HSE03 predicts that Ir3Cu (space group Pmmm, #47) has an atomic volume of 13.5 Å^3/atom.
MACE-MPA-0 (machine-learned potential) gives Mn2CoSn (space group F-43m, #216) (+1.2% uniaxial strain parallel to [111]) an atomic volume of 13.9 Å^3/atom.
HISS gives La4Se3O4 (space group Amm2, #38) (-2.4% (010) biaxial strain, out-of-plane dimension fixed) a computed smallest valence-to-conduction band gap at the same k-point of 2.174 eV. Experiment gives unstrained La4Se3O4 (Amm2) a band gap of 1.89 eV (diffuse reflectance).
DFT-PBEsol predicts that CaRhCu4 (space group F-43m, #216) has a compression modulus of 128 GPa.
hybrid DFT (HSE06) predicts that Sc4AsSe3 (space group Cmmm) (+3% biaxial strain in the (001) plane) has an atomic volume of 21.1 Å^3/atom.
DFT (r2SCAN) gives NbWSiC3 (space group P3m1) (+1.6% biaxial strain in the (10-10) plane) (remark: without LO-TO splitting) a highest optical phonon frequency at Γ of 717 cm-1.
DFT-PBEsol gives InGaAl2N4 (space group C2/m, #12) (P = 4 GPa) (remark: without LO-TO splitting) a highest optical phonon frequency at Γ of 694 cm-1.
DFT (LDA) gives Zn3Al (space group I4/mmm, #139) a lowest zone-center optical phonon frequency (negative if imaginary) of 138.2 cm-1.
DFT-PBEsol gives RuIr2Si2 (space group P-3m1, #164) an atomic volume of 13.9 Å^3/atom.
DFT-PBEsol predicts that Zr2Cu2GeSiSb2 (space group P-4m2, #115) has a room-temperature resistivity of 30.0 micro-ohm cm.
MS1 predicts that WNi3 (space group Pm-3n, #223) has a formation energy from the elements of -0.04 eV per atom.
DFT (LDA) gives Sc2GeS4 (space group R-3m, #166) a formation energy from the elements of -0.93 eV per atom.
GW (G0W0@HSE06) predicts that Cd3ZnSe4 (space group P3m1, #156) (fixed Cd3ZnS4 cell) has a computed energy gap of 2.23 eV.
PET-MAD-S 1.6 (machine-learned potential) predicts that CaMgS2 (space group P4/mmm) has an atomic volume of 20.6 Å^3/atom.
HSE06+D3 predicts that CdPSeO2 (space group C2/m) has a mass per unit volume of 4.480 g cm⁻³, an avg. NN distance r_NN of 1.841 angstrom, an a-axis lattice constant of 5.956 angstrom, a cell length b of 9.507 angstrom, a lattice constant c of 6.663 angstrom and a lattice parameter β (conventional cell) of 91.47 degrees.
DFT-PBEsol predicts that Cd3HgS2Te2 (space group P3m1, #156) (+2% uniaxial strain parallel to [0001]) has a lowest zone-center optical phonon frequency (negative if imaginary) of 19.80 cm-1.
r2SCAN+D3(BJ) predicts that HgAlSF (space group P3m1) has a formation energy from the elements of -1.62 eV per atom.
CAM-B3LYP gives B7P2As3Sb2 (space group R3m, #160) (ε_biax = +2.4% in the (11-20) plane) an atomic volume of 14.9 Å^3/atom.
PET-OMat-S (machine-learned potential) predicts that chalcopyrite AgGaS2 (space group I-42d) (-3% biaxial strain in the (110) plane) has an atomic volume of 21.4 Å^3/atom. When unstrained AgGaS2 (I-42d) is measured, the volume is 21.15 Å³/atom (diffraction).
DFT (r2SCAN) gives AgIn2AsS2 (space group I-4m2, #119) (remark: without LO-TO splitting) a highest optical phonon frequency at Γ of 295 cm-1.
TM predicts that Ba3SiO5 (space group P-43m, #215) has a formation energy from the elements of -2.93 eV per atom.
DFT (r2SCAN) gives CsK2RbAu2P2 (space group Pm, #6) (remark: doubtful) an average high-frequency dielectric constant of 6.051 and an orientationally averaged refractive index in the long-wavelength limit of 2.460.
rVV10 gives PbHg2ZnS4 (space group Pmm2, #25) a formation energy from the elements of -0.41 eV per atom.
MACE-MPA-0 (machine-learned potential) predicts that Mg5HgO6 (space group C2/m, #12) has a formation energy from the elements of -2.34 eV per atom.